How well do first-principles methods describe C3H10NBr (P21/m)?

Volume: calculated: r2SCAN+rVV10 8.92 Å³/atom | measured: 9.35 Å³/atom (100 K, diffraction)